Simulation summary

Within DFT-LDA, AgNiAl3 (space group R3m, no. 160) is found to have a density of states N(E) averaged over approximately EF ± 0.2 eV of 0.493 states/eV per atom.

Within PBE+D3(BJ), NaCl-type InSe is found to have a density of states N(E) averaged over approximately EF ± 0.2 eV of 0.490 states/eV per atom, a Fermi velocity averaged over the Fermi surface of 8.586 10⁵ m/s, an isotropic shear modulus μ (Hill approximation) of 16.96 GPa, a Young's modulus (Voigt–Reuss–Hill average) of 46.21 GPa, a total energy with respect to the R3m structure of 29.72 meV per atom and a polycrystalline Poisson's ratio ν (Hill average) of 0.363.

Within GGA-PBEsol, MgZn2 (space group Fd-3m) (on the lattice of MgCu2) is found to have a density of states N(E) averaged over approximately EF ± 0.2 eV of 0.194 states/eV per atom.

anti-NiAs-type NbN (optimized from the NiAs prototype) was studied in GGA-PBEsol, where its density of states N(E) averaged over approximately EF ± 0.2 eV equals 0.304 states/eV per atom, its Fermi velocity averaged over the Fermi surface equals 4.599 10⁵ m/s and its energy relative to the rock-salt phase equals -16.98 meV per atom.

Ni3Cu3Sn2 (space group R3m) was studied in r²SCAN, where its density of states N(E) averaged over approximately EF ± 0.2 eV equals 0.434 states/eV per atom.

Ni3Al4 (space group C2/m) (+1.2% biaxial strain in the (100) plane) was studied in GGA-PBEsol, where its density of states N(E) averaged over approximately EF ± 0.2 eV equals 0.497 states/eV per atom, its elastic strain energy equals 1.160 meV per atom and its average of the two in-plane principal stresses (tension taken as positive) equals 1.262 GPa.

Pt2IrNiSi4 (space group Pm, no. 6) (uniaxial strain ε = -1.5% along [001]) was studied in DFT-LDA, where its density of states N(E) averaged over approximately EF ± 0.2 eV equals 0.260 states/eV per atom.

YVSe2Te2 (space group P-6m2, no. 187) was studied in PBE+D3(BJ) (remark: not the ground state), where its density of states N(E) averaged over approximately EF ± 0.2 eV equals 0.714 states/eV per atom, its degree of spin polarisation around EF equals 18.56 % and its maximum site-projected spin moment equals 1.465 μB.

Within r²SCAN, L12 TiPt3 (space group Pm-3m) (+2.4% biaxial strain in the (001) plane, other dimensions held) is found to have a density of states N(E) averaged over approximately EF ± 0.2 eV of 0.372 states/eV per atom, a Fermi velocity averaged over the Fermi surface of 2.740 10⁵ m/s, an elastic strain energy of 28.37 meV per atom and an average of the two in-plane principal stresses (tension taken as positive) of 12.01 GPa.

Within r²SCAN, YPt2CdP (space group P4/nmm, no. 129) is found to have a density of states N(E) averaged over approximately EF ± 0.2 eV of 0.451 states/eV per atom.

NbWS4 (space group P-6m2, no. 187) was studied in r²SCAN+rVV10, where its density of states N(E) averaged over approximately EF ± 0.2 eV equals 0.437 states/eV per atom.

NiPd (space group R-3m, no. 166) was studied in r²SCAN, where its density of states N(E) averaged over approximately EF ± 0.2 eV equals 1.146 states/eV per atom, its Fermi velocity averaged over the Fermi surface equals 3.235 10⁵ m/s, its degree of spin polarisation around EF equals -69.82 % and its maximum site-projected spin moment equals 0.897 μB.

Within vdW-DF-cx, dhcp Ag (+2.4% biaxial strain parallel to (0001), zero out-of-plane strain) is found to have a density of states N(E) averaged over approximately EF ± 0.2 eV of 0.274 states/eV per atom, a Fermi velocity averaged over the Fermi surface of 13.72 10⁵ m/s and an average of the two in-plane principal stresses (tension taken as positive) of 5.458 GPa.

body-centered cubic La was studied in GGA-PBEsol, where its density of states N(E) averaged over approximately EF ± 0.2 eV equals 2.814 states/eV per atom, its Fermi velocity averaged over the Fermi surface equals 3.068 10⁵ m/s and its ΔE vs. HCP equals 106.2 meV per atom.

Within r²SCAN, D0a Cu3Al (-3% biaxial strain parallel to (001), zero out-of-plane strain) is found to have a density of states N(E) averaged over approximately EF ± 0.2 eV of 0.279 states/eV per atom and an average of the two in-plane principal stresses (tension taken as positive) of -12.15 GPa.

FeCo2Ni4Au (space group Pmm2, no. 25) ((100) in-plane biaxial strain of -1%) was studied in GGA-PBE, where its density of states N(E) averaged over approximately EF ± 0.2 eV equals 0.994 states/eV per atom, its degree of spin polarisation around EF equals -68.60 % and its maximum site-projected spin moment equals 2.655 μB.

Within LDA (VWN), Mo2Re (space group Fmmm, no. 69) ((001) in-plane biaxial strain of -1%) is found to have a density of states N(E) averaged over approximately EF ± 0.2 eV of 0.878 states/eV per atom and a Fermi velocity averaged over the Fermi surface of 6.616 10⁵ m/s.

AgIn (space group C2/m) (+3% biaxial strain in the (001) plane, other dimensions held) was studied in r²SCAN, where its density of states N(E) averaged over approximately EF ± 0.2 eV equals 0.313 states/eV per atom, its Fermi velocity averaged over the Fermi surface equals 12.21 10⁵ m/s, its elastic strain energy equals 14.77 meV per atom and its average of the two in-plane principal stresses (tension taken as positive) equals 3.376 GPa.

Within AM05, BaPbZrNbO6 (space group F-43m, no. 216) is found to have a density of states N(E) averaged over approximately EF ± 0.2 eV of 0.311 states/eV per atom.

Within GGA-PBE, Be3InPAs2 (space group P-6m2) is found to have a density of states N(E) averaged over approximately EF ± 0.2 eV of 0.292 states/eV per atom.

Within r²SCAN, SiSn (space group R-3m, no. 166) is found to have a density of states N(E) averaged over approximately EF ± 0.2 eV of 0.182 states/eV per atom, a Fermi velocity averaged over the Fermi surface of 4.486 10⁵ m/s, an isotropic shear modulus μ (Hill approximation) of 28.17 GPa, a Young's modulus (Voigt–Reuss–Hill average) of 72.39 GPa, a second-order elastic constant C11 of 83.99 GPa and a second-order elastic constant C12 of 36.95 GPa.

SrZrPt2Bi2 (space group R3m) (+2.25% biaxial strain in the (0001) plane, other dimensions held) was studied in r²SCAN+rVV10, where its density of states N(E) averaged over approximately EF ± 0.2 eV equals 0.100 states/eV per atom.

Within GGA-PBEsol, Ni2AgCuIn2 (space group Amm2) is found to have a density of states N(E) averaged over approximately EF ± 0.2 eV of 0.466 states/eV per atom.

Ge3Si2C (space group P3m1, no. 156) ((0001) in-plane biaxial strain of -1.5%) was studied in AM05, where its density of states N(E) averaged over approximately EF ± 0.2 eV equals 0.117 states/eV per atom, its elastic strain energy equals 5.148 meV per atom and its average of the two in-plane principal stresses (tension taken as positive) equals -2.820 GPa.

Si3C2Ge (space group I-4m2) (+1.6% uniaxial strain along [110]) was studied in r²SCAN, where its density of states N(E) averaged over approximately EF ± 0.2 eV equals 0.190 states/eV per atom.

Within r²SCAN+rVV10, AgNiAu2 (space group Pmm2, no. 25) (at 16 GPa) is found to have a density of states N(E) averaged over approximately EF ± 0.2 eV of 0.632 states/eV per atom and a Fermi velocity averaged over the Fermi surface of 4.332 10⁵ m/s.

LaRu3SiSb (space group P-6m2, no. 187) (uniaxial strain ε = +1.6% along [1-100]) was studied in GGA-PBE, where its density of states N(E) averaged over approximately EF ± 0.2 eV equals 0.831 states/eV per atom.

Within DFT-LDA, alpha-Sn (space group Fd-3m, no. 227) (at 6 GPa) is found to have a density of states N(E) averaged over approximately EF ± 0.2 eV of 0.026 states/eV per atom.

Within PW91, Hf3Zr2C2N3 (space group R3m, no. 160) (+1.6% biaxial strain parallel to (0001), zero out-of-plane strain) is found to have a density of states N(E) averaged over approximately EF ± 0.2 eV of 0.245 states/eV per atom, an elastic strain energy of 11.37 meV per atom and an average of the two in-plane principal stresses (tension taken as positive) of 8.855 GPa.

YScPb (space group I4/mmm, no. 139) (constrained to the YScGe lattice) was studied in GGA-PBE, where its density of states N(E) averaged over approximately EF ± 0.2 eV equals 1.256 states/eV per atom.

Fe3Sn (space group Fm-3m, no. 225) was studied in GGA-PBEsol, where its density of states N(E) averaged over approximately EF ± 0.2 eV equals 0.828 states/eV per atom, its Fermi velocity averaged over the Fermi surface equals 3.462 10⁵ m/s, its degree of spin polarisation around EF equals -36.57 % and its maximum site-projected spin moment equals 2.628 μB. In experiments on Fe3Sn (P63/mmc), the ordered moment is 2.27 μB (single crystal, for Fe, 2 K, SQUID saturation magnetisation per Fe).

Within LAK, VMo3P4 (space group Pmm2, no. 25) (+3% strain along [001], no Poisson relaxation) is found to have a density of states N(E) averaged over approximately EF ± 0.2 eV of 0.542 states/eV per atom.